We ran rev-vdW-DF2 on CuW6Ta (space group P4/mmm) (remark: doubtful: it includes the strain energy of another functional's geometry) and found that its enthalpy of formation is 0.2 eV atom⁻¹. We ran TASK on LiTiRhPb (space group F-43m) (remark: doubtful) and found that its electron band mass is 3.78 mₑ. When MoCrTi2 (space group P4/mmm) is calculated with MACE-MPA-0 (machine-learned potential), the bulk modulus B_0 is 126 GPa. We ran PET-OMat-S (machine-learned potential) on CuPd6Sb2 (space group P-62m) and found that its enthalpy of formation is -0.3 eV atom⁻¹. We ran v2-sregTM on Cu3SbTe4 (space group Pmm2) (Aem2 order) and found that its electronic density of states near the Fermi level (within about 0.4 eV) is 0.467 states/eV per atom. When Cu2AgTi (space group Pmm2) is calculated with r²SCAN+rVV10 (remark: doubtful: it includes the strain energy of another functional's geometry), the enthalpy of formation is 0.1 eV atom⁻¹. When PuNa3O4 (space group Fmmm) (biaxial ε_∥ = +3.6%, (001) plane) is calculated with PET-OMat-S (machine-learned potential), the softest optical mode frequency at q = 0 (negative if unstable) is 29.62 cm^-1. We ran r²SCAN+rVV10 on tetrafluorobenzene (C6H2F4) (space group P2_1/c) (at p = 6 GPa) and found that its volume per atom is 9 Å³ per atom. In the lab, C6H2F4 (P21/c) at ambient pressure shows a volume of 11.81 Å³/atom (173 K, diffraction). When Ni7Pt2Pd2 (space group C2/m) is calculated with PET-OMat-S (machine-learned potential), the softest optical mode frequency at q = 0 (negative if unstable) is 70.30 cm^-1. We ran HSE06+D3(BJ) on V2TiWS8 (space group Pmm2) and found that its volume per atom is 17 Å³ per atom. We ran HSE06 on HfPd8 (space group I4/mmm) and found that its C33 is 203.7 GPa, its C44 is 87.21 GPa, its VRH Poisson's ratio is 0.377, its polycrystalline longitudinal elastic wave velocity v_l is 4.367 km s⁻¹, its S-wave velocity of the polycrystalline material is 1.938 km s⁻¹ and its Debye temperature derived from elastic moduli is 261.9 K. When Sn4AgAu (space group P4/mmm) is calculated with r2SCAN, the D_calc is 8.466 g/cm3, the mean nearest-neighbour (NN) spacing is 2.911 Å, the lattice parameter a is 4.753 Å, the unit-cell parameter c is 6.769 Å and the shortest Au–X distance (X any atom) is 2.908 Å. When Al6P4SbAs (space group C222) is calculated with GFN1-xTB (tight binding) (remark: without LO-TO splitting), the ω_max(Γ) is 406 cm^-1. When Sc2Mg2O5 (space group P6_3/mmc) is calculated with HSE12s, the theoretical minimum direct band gap is 5.487 eV and the directionally averaged hole effective mass (harmonic mean) is 1.591 mₑ. We ran optPBE-vdW on Pt4CoNi3 (space group C2/m) and found that its electronic density of states near the Fermi level (within about 0.2 eV) is 1.284 states/eV per atom, its spin polarisation in the vicinity of the Fermi level is -46.19 % and its largest local magnetic moment (spin contribution) is 1.879 μ_B. We ran PBEsol on Hf2GaRbO6 (space group P4/mmm) and found that its bulk modulus B_0 is 155 GPa. We ran PET-OMAD-S (machine-learned potential) on Cu4P3Te4 (space group P-1) and found that its enthalpy of formation is 0.0 eV atom⁻¹. We ran LDA on HfTi2PbO6 (space group Fm-3m) (at p = 8 GPa) (remark: doubtful) and found that its electronic density of states near the Fermi level (within about 0.2 eV) is 0.540 states/eV per atom and its largest local magnetic moment (spin contribution) is 0.000 μ_B. We ran r2SCAN on SnNi2Nb (space group Fm-3m) and found that its theoretical band gap E_g is 0.0 eV. In experiments on it, the band gap is 0 eV (Heusler, a metal, no gap). We ran HSE06 on Ni2RhIrMo4 (space group P4/mmm) and found that its volume per atom is 14 Å³ per atom. When SnWZrS6 (space group Cm) is calculated with r²SCAN+D3(BJ), the volume per atom is 21 Å³ per atom. When ScGaO3 (space group R3m) is calculated with SCAN, the volume per atom is 12 Å³ per atom. When gallium (Ga) (space group R-3m) is calculated with BEEF-vdW, the volume per atom is 20 Å³ per atom. When Ga (Cmcm) is measured, the volume is 18.63 Å³/atom (220 K, diffraction). When NiAg2Co2 (space group I4mm) is calculated with PBEsol, the enthalpy of formation is 0.2 eV atom⁻¹.